Within r2SCAN meta-GGA, monoclinic Cu3TiO4 in C2/m is found to have an atomic volume of 12 A^3/atom.

hexagonal KLiSO4 was studied in HSE06 hybrid DFT, where its atomic volume equals 14 A^3/atom. Measurements on KLiSO4 (P63) find a volume of 14.12 Å³/atom (diffraction).

half-Heusler TiRuSb in F-43m was studied in DFT (PBE), where its atomic volume equals 19 A^3/atom.

orthorhombic Y2BiGaO6 in Cmc21 was studied in r2SCAN meta-GGA, where its atomic volume equals 14 A^3/atom.

Within r2SCAN meta-GGA, orthorhombic Pd2CdAs in Cmcm is found to have an atomic volume of 17 A^3/atom.

Within r2SCAN meta-GGA, TmPtP in P-6m2 is found to have an atomic volume of 18 A^3/atom.

Cr(OH)3 in P1 was studied in r²SCAN+rVV10, where its atomic volume equals 8 A^3/atom.

hexagonal CeAuSn in P63mc was studied in r2SCAN meta-GGA, where its atomic volume equals 25 A^3/atom. In the lab, CeAuSn (P63mc) shows a volume of 24.89 Å³/atom (diffraction).

orthorhombic Ti2Ni5Pt in Cmcm was studied in r2SCAN meta-GGA, where its atomic volume equals 12 A^3/atom.

orthorhombic KFeCl3 in Pnma was studied in DFT (PBE), where its atomic volume equals 25 A^3/atom. Measurements on it find a volume of 23.71 Å³/atom (diffraction).

Within DFT (PBE), CePtIn2 in Cmcm is found to have an atomic volume of 23 A^3/atom.

K2TiSiO5 in C2/m was studied in r2SCAN meta-GGA, where its atomic volume equals 18 A^3/atom.

HfONH in Pnma was studied in r²SCAN+D4, where its atomic volume equals 9 A^3/atom.

tetragonal V4O7 in I-4 was studied in DFT (PBE), where its atomic volume equals 14 A^3/atom. In the lab, V4O7 (P-1) shows a volume of 10.04 Å³/atom (diffraction).

monoclinic Hf2MnIrH2 in P21/m (spin-unpolarized) was studied in r2SCAN meta-GGA, where its atomic volume equals 12 A^3/atom.

cubic TiNi2Cd in Fm-3m was studied in r2SCAN meta-GGA, where its atomic volume equals 14 A^3/atom.

Rb2SrF4 in Cmce was studied in r2SCAN meta-GGA, where its atomic volume equals 22 A^3/atom.

tetragonal Gd2MgSi2 in P4/mbm was studied in DFT (PBE), where its atomic volume equals 22 A^3/atom.

Within r2SCAN meta-GGA, trigonal ScTiWReC4 in P3m1 is found to have an atomic volume of 10 A^3/atom.

Within r²SCAN+rVV10, cubic Cs2ThCl6 in Fm-3m is found to have an atomic volume of 33 A^3/atom. In experiments on Cs2ThCl6 (P-3m1), the volume is 33.68 Å³/atom (diffraction).

Within r²SCAN+D4, trigonal GeAsS in P-3m1 is found to have an atomic volume of 23 A^3/atom.

orthorhombic LiMnO2 was studied in r²SCAN+U, where its atomic volume equals 9 A^3/atom. Experiment gives LiMnO2 (Pmmn) a volume of 9.17 Å³/atom (diffraction).

Within PBE0, cubic TiVF6 in Fm-3m is found to have an atomic volume of 15 A^3/atom.

Within rev-vdW-DF2, rhombohedral PdSnBr6 in R3 is found to have an atomic volume of 30 A^3/atom.

Within r2SCAN meta-GGA, orthorhombic Ca2Cu2ZnSi3 in Amm2 is found to have an atomic volume of 18 A^3/atom.

Within r²SCAN+U, CsFeCrF7 in P21 is found to have an atomic volume of 15 A^3/atom.

NiV2O6 in C2/m was studied in r²SCAN+U, where its atomic volume equals 11 A^3/atom. As measured, NiV2O6 (P-1) has a volume of 10.88 Å³/atom (diffraction).

NH4PCl4 in P-1 was studied in r²SCAN+D4, where its atomic volume equals 18 A^3/atom.

LiMnFeCl6 in C2 was studied in r²SCAN+U, where its atomic volume equals 21 A^3/atom.

monoclinic NbOCl2 in P2/c was studied in r2SCAN meta-GGA, where its atomic volume equals 21 A^3/atom.

monoclinic CsCoO2 in P21 was studied in r²SCAN+U, where its atomic volume equals 18 A^3/atom.

hexagonal Zr6FeSb2 in P-62m was studied in r2SCAN meta-GGA, where its atomic volume equals 22 A^3/atom.